InScSTe2, isolated sheet, -2% biaxial strain in its plane
functional: LDA
calculated bandgap: 0.0 eV

Mg2Zn3O5 (No. 44), -3% biaxial strain in the (010) plane
functional: mBJ
calculated bandgap: 3.2 eV
experiment: Zn0.6Mg0.4O (alloy, wurtzite, P63mc): optical gap 4.35 eV (film, 298 K, approximate, excitonic absorption edge, barrier layers, optical transmittance)

cadmium monosulfide (CdS) (No. 186), on the lattice of CdSe
functional: HSE06
calculated bandgap: 1.9 eV
experiment: unstrained CdS (P63mc): band gap 2.42 eV (bulk)

HfZr3O8 (No. 111)
functional: PBE
calculated bandgap: 4.2 eV

Mg2GeSiO6 (No. 146), R3 order with 25% unlike pairs
functional: PBE
calculated bandgap: 4.4 eV

orthorhombic potassium metaniobate, -1.5% biaxial strain in the (100) plane
functional: PBEsol
calculated bandgap: 1.7 eV

CsLiMoO4 (Cm)
functional: PBEsol
calculated bandgap: 4.0 eV
experiment: CsLiMoO4 (F-43m): optical gap 4.2 eV (single crystal, optical absorption edge)

Na4TiP2O9 (Cmme)
functional: PBE0+D3(BJ)-ATM
remark: doubtful: the step to a band edge, which was taken from another method's bands, may not hold here
calculated bandgap: 5.3 eV

Li2HfO3 (C2/m), +2% biaxial strain in the (001) plane
functional: GW (G0W0@PBEsol)
calculated bandgap: 6.2 eV

YH3 (Fm-3m), -1.2% biaxial strain in the (001) plane
functional: AM05
calculated bandgap: 0.0 eV
experiment: unstrained YH3 (hexagonal, P-3c1): optical gap 2.63 eV

HfZrGe2O8 (No. 82)
functional: LDA
calculated bandgap: 3.8 eV

BaTiO3 (Amm2), at 3 GPa
functional: GW (G0W0@LDA)
calculated bandgap: 3.9 eV
experiment: BaTiO3 (P4mm): band gap 3.2 eV (undoped)

Sr2Ti2Sb2OF2 (I4/mmm), +1.5% biaxial strain in the (001) plane
functional: PBE
calculated bandgap: 0.0 eV

CdZn2Te3 (No. 20), +2.25% biaxial strain in the (100) plane
functional: HSE06@PBE
calculated bandgap: 1.6 eV

ScGe2SbTe5 (No. 156), -0.5% uniaxial strain along [11-20]
functional: PBE0
calculated bandgap: 1.2 eV

In2GaAlS6 (No. 187)
functional: HSE06@PBE
calculated bandgap: 1.0 eV

CsO3Cl (No. 31), +1.5% biaxial strain in the (100) plane
functional: HSE06@PBE
calculated bandgap: 7.0 eV

T2-V5B2Si, +0.8% biaxial strain in the (100) plane
functional: LDA
calculated bandgap: 0.0 eV

Hg3Al (No. 139)
functional: revTPSS
calculated bandgap: 0.0 eV

Ni5Au2 (No. 12)
functional: PBE
calculated bandgap: 0.0 eV

WMoS4 (P-6m2)
functional: GW (G0W0@PBE)
calculated bandgap: 1.3 eV
experiment: WMoS4 (alloy, P63/mmc): band gap 1.4 eV (photoluminescence at ambient conditions)

InAlO3 (Cm), +1.6% biaxial strain in the (010) plane
functional: MS2
calculated bandgap: 2.1 eV

Cd2In2O5 (No. 164), at 4 GPa
functional: PBE0@PBE
calculated bandgap: 2.2 eV

CuTaS3 (No. 62), +1.5% biaxial strain in the (001) plane
functional: HSE06
calculated bandgap: 1.1 eV
experiment: unstrained CuTaS3 (Pnma): band gap 1.24 eV (photoluminescence)